Calculated properties

## Cs2TiF6 (cesium hexafluorotitanate(IV)) [Fm-3m, no. 225]
r2SCAN+U results
V/N: 21 A^3/atom
experiment: Cs2TiF6 (P-3m1): volume = 18.59 Å³/atom (295 K, diffraction)

## CrAgRb2Cl6 [P-3m1, no. 164]
r2SCAN+U results
V/N: 28 A^3/atom

## Mn2SiSe4 olivine
r2SCAN meta-GGA results
V/N: 23 A^3/atom

## KRuO4 [I41/a]
r2SCAN meta-GGA results
V/N: 17 A^3/atom
experiment: volume = 17.03 Å³/atom (diffraction)

## LiNa5 [P-6m2, no. 187]
r2SCAN meta-GGA results
V/N: 35 A^3/atom

## Cr2BaSb2 [I4/mmm, no. 139]
r2SCAN+rVV10 results
V/N: 27 A^3/atom

## K2O [R-3m]
rev-vdW-DF2 results
V/N: 24 A^3/atom
experiment: K2O (Fm-3m): volume = 22.22 Å³/atom (diffraction)

## ReNaH8 [Amm2, no. 38]
r2SCAN meta-GGA results
V/N: 9 A^3/atom

## Be3CuS4 [Pmm2, no. 25]
r2SCAN+rVV10 results
V/N: 15 A^3/atom

## Bi2Sr2O4Te [I4_1/amd, no. 141]
r2SCAN+rVV10 results
V/N: 25 A^3/atom

## AlH2(BH4) [Pban]
r2SCAN+D4 results
V/N: 7 A^3/atom

## BiAg3Cl6 [R-3, no. 148]
r2SCAN+rVV10 results
V/N: 25 A^3/atom

## CuNdSe2 [P2_1/c, no. 14]
r2SCAN meta-GGA results
V/N: 22 A^3/atom
experiment: volume = 22.06 Å³/atom (diffraction)

## CuTlLi2F6 [R-3, no. 148]
r2SCAN meta-GGA results
V/N: 14 A^3/atom

## CS3Cl4 [P-1, no. 2]
r2SCAN+rVV10 results
V/N: 28 A^3/atom

## Zr4MoCoSi2 [I4/mcm]
r2SCAN meta-GGA results
V/N: 18 A^3/atom

## BiAsO3 [P21/m]
r2SCAN meta-GGA results
V/N: 15 A^3/atom

## tetragonal silver gallium disulfide
r2SCANh results
V/N: 21 A^3/atom
experiment: volume = 21.30 Å³/atom (diffraction)

## Mn2SrH6 [I4_1md, no. 109]
r2SCAN meta-GGA results
V/N: 10 A^3/atom

## β-K2SO4-type dirubidium molybdate
r2SCAN+rVV10 results
V/N: 20 A^3/atom
experiment: Rb2MoO4 (C2/m): volume = 20.24 Å³/atom (diffraction)

## Ti3Fe3N [Fd-3m]
DFT (PBEsol) results
V/N: 12 A^3/atom

## MnFe2TcO6 [R3]
r2SCAN+U results
V/N: 11 A^3/atom

## ThTl2F6 [P-62m, no. 189]
HSE06 hybrid DFT results
V/N: 18 A^3/atom

## Cd3Cu2Se4 [P-4m2, no. 115]
r2SCAN+rVV10 results
V/N: 24 A^3/atom

## ZnErRbO3 [P6_3/mmc, no. 194]
r2SCAN meta-GGA results
V/N: 17 A^3/atom

## PbO (plumbous oxide) [P-43m, no. 215]
r2SCAN+rVV10 results
V/N: 19 A^3/atom
experiment: PbO (P4/nmm): volume = 19.64 Å³/atom (diffraction)

## LaSbAs [Cmce]
r2SCAN+rVV10 results
V/N: 28 A^3/atom

## PdYGe2 [Cmcm, no. 63]
r2SCAN meta-GGA results
V/N: 19 A^3/atom

## Al3Ir4Fe [I4_1/amd, no. 141]
r2SCAN meta-GGA results
V/N: 13 A^3/atom

## GeSi2O6 [I-42m]
r2SCAN meta-GGA results
V/N: 19 A^3/atom

## Fe2TiO4 (ferrous orthotitanate) [C2/c, no. 15]
r2SCAN+U results
V/N: 11 A^3/atom
experiment: Fe2TiO4 (Fd-3m): volume = 11.14 Å³/atom (diffraction)

## NbSBr [R3m, no. 160]
r2SCAN+rVV10 results
V/N: 22 A^3/atom